First-principles data

| formula | space group | system | experiment | method | calculated band gap [eV] |
|---|---|---|---|---|---|
| tetragonal LaO₄V | P4/nbm | external pressure of 3 GPa | LaO4V (monoclinic monazite, P21/c) at ambient pressure: band gap 3.5 eV (powder) | r2SCAN meta-GGA | 2.93 |
| tetragonal Mo₃W₅ | P-4m2 | - | - | HSE06 hybrid DFT | 0.00 |
| trigonal B₂C₈HgN₈ | P-3m1 | (0001) in-plane biaxial strain of -3% | - | HSE06+D3 | 6.33 |
| NbNi3 | Pm-3m | - | - | HSE06 hybrid DFT | 0.00 |
| tetragonal CoMn₂Zn | P4mm | (100) in-plane biaxial strain of -1.5% | - | r2SCAN meta-GGA | 0.00 |
| monoclinic HgNa₂S₃SeSi | Cm | - | - | RS-DDH | 2.40 |
| trigonal C₂TaV₃Zn₂ | P3m1 | - | - | HISS | 0.00 |
| trigonal Al₃As₄Ga | P3m1 | - | Ga0.25Al0.75As (alloy, F-43m): band gap 2.0 eV (300 K, indirect, Schottky barrier photoresponse) | DFT-LDA | 1.12 |